| Compound | Symmetry | Case | Functional | Result | experimental value |
|---|---|---|---|---|---|
| Al$_2$As$_3$Ga | I-4m2, #119 | - | r2SCAN meta-GGA | cell length a 4.014 Å; cell parameter along the c axis 17.01 Å; density ρ 4.223 g/cm³; average nearest-neighbor distance 2.455 Å; shortest Ga–neighbor distance in the first coordination shell 2.459 Å; longest Ga–X distance (X = first-shell neighbor) 2.459 Å | - |
| YScIn2N4 | C2/m | - | r2SCAN meta-GGA | cell length a 10.77 Å; lattice parameter b 3.336 Å; cell parameter along the c axis 5.799 Å; density ρ 6.797 g/cm³; average nearest-neighbor distance 2.303 Å; conventional unit-cell parameter β 100.2 deg | - |
| Cu$_2$PbSe$_4$Zn | I-4, #82 | at 4 GPa | r2SCAN meta-GGA | cell length a 5.648 Å; cell parameter along the c axis 11.31 Å; density ρ 6.585 g/cm³; average nearest-neighbor distance 2.405 Å; shortest Se–neighbor distance in the first coordination shell 2.355 Å; longest Se–X distance (X = first-shell neighbor) 2.676 Å | - |
| B1 magnesium selenide | - | - | DFT (PBEsol) | cell length a 5.447 Å; density ρ 4.244 g/cm³; average nearest-neighbor distance 2.724 Å; average nearest-neighbor distance around Se (CN = 6) 2.724 Å | a = 5.45 Å (rock-salt, 298 K), density = 4.21 g/cm³ (rock salt) |
| Se$_6$TaZr$_2$ | P-3m1, #164 | - | r2SCAN+D3(BJ) | cell length a 3.685 Å; cell parameter along the c axis 18.56 Å; density ρ 6.370 g/cm³; average nearest-neighbor distance 2.656 Å | - |
| GeSn | C2/m, #12 | at 6 GPa | r2SCAN meta-GGA | cell length a 13.88 Å; lattice parameter b 4.207 Å; cell parameter along the c axis 7.299 Å; density ρ 6.050 g/cm³; average nearest-neighbor distance 2.488 Å; shortest Ge–neighbor distance in the first coordination shell 2.399 Å | - |
| AuPt$_2$Zn$_3$ | P4/mmm, #123 | at 3 GPa | r2SCAN meta-GGA | cell length a 2.841 Å; cell parameter along the c axis 10.73 Å; density ρ 15.02 g/cm³; average nearest-neighbor distance 2.661 Å | - |
| Ag7Sn | Fm-3m | - | r2SCAN meta-GGA | cell length a 8.318 Å; density ρ 10.09 g/cm³; average nearest-neighbor distance 2.941 Å | - |
| hexagonal cadmium telluride | - | +0.5% uniaxial strain along [0001] | HSE06 hybrid DFT | cell length a 4.630 Å; cell parameter along the c axis 7.636 Å; density ρ 5.622 g/cm³; average nearest-neighbor distance 2.843 Å; shortest Te–neighbor distance in the first coordination shell 2.843 Å; longest Te–X distance (X = first-shell neighbor) 2.851 Å | unstrained CdTe (P63mc): a = 4.57, c = 7.47 Å; unstrained CdTe (wurtzite, P63mc): density = 5.9 g/cm³ (300 K) |
| GeSi$_7$ | Cm, #8 | -2.4% biaxial strain in the (001) plane | HSE06 hybrid DFT | cell length a 12.51 Å; lattice parameter b 3.774 Å; cell parameter along the c axis 6.777 Å; density ρ 2.830 g/cm³; average nearest-neighbor distance 2.326 Å; shortest Si–neighbor distance in the first coordination shell 2.317 Å | - |
| BiBr$_6$KNa$_2$ | R3, #146 | +1.6% biaxial strain in the (0001) plane | HSE06 hybrid DFT | cell length a 7.748 Å; cell parameter along the c axis 20.34 Å; density ρ 3.643 g/cm³; average nearest-neighbor distance 2.940 Å; shortest Bi–neighbor distance in the first coordination shell 2.844 Å; longest Bi–X distance (X = first-shell neighbor) 2.926 Å | - |
| Cd$_2$Te$_3$Zn | Imm2, #44 | - | r2SCAN meta-GGA | cell length a 4.516 Å; lattice parameter b 13.59 Å; cell parameter along the c axis 6.430 Å; density ρ 5.666 g/cm³; average nearest-neighbor distance 2.714 Å | - |
| MgCd3Te4 | P3m1 | - | HSE06 hybrid DFT | cell length a 4.623 Å; cell parameter along the c axis 15.12 Å; density ρ 5.176 g/cm³; average nearest-neighbor distance 2.827 Å; shortest Cd–neighbor distance in the first coordination shell 2.836 Å; longest Cd–X distance (X = first-shell neighbor) 2.847 Å | - |
| KLiO | Cmce, #64 | - | r2SCAN meta-GGA | cell length a 8.585 Å; lattice parameter b 6.357 Å; cell parameter along the c axis 6.392 Å; density ρ 2.362 g/cm³; average nearest-neighbor distance 2.173 Å; shortest K–neighbor distance in the first coordination shell 2.802 Å | - |
| NiAs-type magnesium telluride | - | - | r2SCAN meta-GGA | cell length a 4.208 Å; cell parameter along the c axis 6.865 Å; density ρ 4.792 g/cm³; average nearest-neighbor distance 2.975 Å | MgTe (phase not stated): density = 3.86 g/cm³ (hexagonal) |
| cubic boron arsenide | F-43m, #216 | - | r2SCAN meta-GGA | cell length a 4.784 Å; density ρ 5.201 g/cm³; average nearest-neighbor distance 2.071 Å; shortest B–neighbor distance in the first coordination shell 2.071 Å; longest B–X distance (X = first-shell neighbor) 2.071 Å | a = 4.777 Å (cubic, 298 K), density = 5.22 g/cm³ |
| Ruddlesden–Popper Cd$_2$Cl$_7$Cs$_3$ | - | - | r2SCAN meta-GGA | cell length a 5.277 Å; cell parameter along the c axis 27.44 Å; density ρ 3.788 g/cm³; average nearest-neighbor distance 2.853 Å | - |
| CuKTe | P-6m2, #187 | - | r2SCAN meta-GGA | cell length a 4.432 Å; cell parameter along the c axis 5.082 Å; density ρ 4.423 g/cm³; average nearest-neighbor distance 2.908 Å | - |
| Ag$_3$AuSeTe | R3, #146 | -1.6% biaxial strain in the (0001) plane | HSE06 hybrid DFT | cell length a 7.493 Å; cell parameter along the c axis 8.807 Å; density ρ 8.460 g/cm³; average nearest-neighbor distance 2.638 Å; shortest Ag–neighbor distance in the first coordination shell 2.745 Å; longest Ag–X distance (X = first-shell neighbor) 3.019 Å | - |
| Al$_2$BLaOs$_2$ | P4/mmm, #123 | - | DFT (PBEsol) | cell length a 4.208 Å; cell parameter along the c axis 5.605 Å; density ρ 9.775 g/cm³; average nearest-neighbor distance 2.371 Å | a = 4.207, c = 5.634 Å (single crystal) |
| Sn$_2$Sr | P-3m1, #164 | - | DFT (PBEsol) | cell length a 4.567 Å; cell parameter along the c axis 5.302 Å; density ρ 5.635 g/cm³; average nearest-neighbor distance 3.048 Å | - |
| HfMg$_2$N$_4$Zr | P2/m, #10 | - | r2SCAN meta-GGA | cell length a 5.435 Å; lattice parameter b 3.192 Å; cell parameter along the c axis 5.530 Å; density ρ 6.888 g/cm³; average nearest-neighbor distance 2.220 Å; conventional unit-cell parameter β 109.8 deg | - |
| InN$_2$Sc | P-4m2, #115 | +1.5% uniaxial strain along [001] | r2SCAN meta-GGA | cell length a 3.494 Å; cell parameter along the c axis 4.954 Å; density ρ 5.155 g/cm³; average nearest-neighbor distance 2.125 Å; shortest N–neighbor distance in the first coordination shell 2.108 Å; longest N–X distance (X = first-shell neighbor) 2.177 Å | - |
| Ta4N3 | I4/mmm | +2.4% uniaxial strain along [001] | r2SCAN meta-GGA | cell length a 4.360 Å; cell parameter along the c axis 8.783 Å; density ρ 15.23 g/cm³; average nearest-neighbor distance 2.184 Å; shortest Ta–neighbor distance in the first coordination shell 2.180 Å; longest Ta–X distance (X = first-shell neighbor) 2.364 Å | - |